C2H2ClN3 (Pca21): calculated and measured properties

### Volume
| source | value | notes |
|---|---|---|
| experiment | 12.58 Å³/atom | 296 K, diffraction |
| r²SCAN+rVV10 | 11.65 Å³/atom | calculated |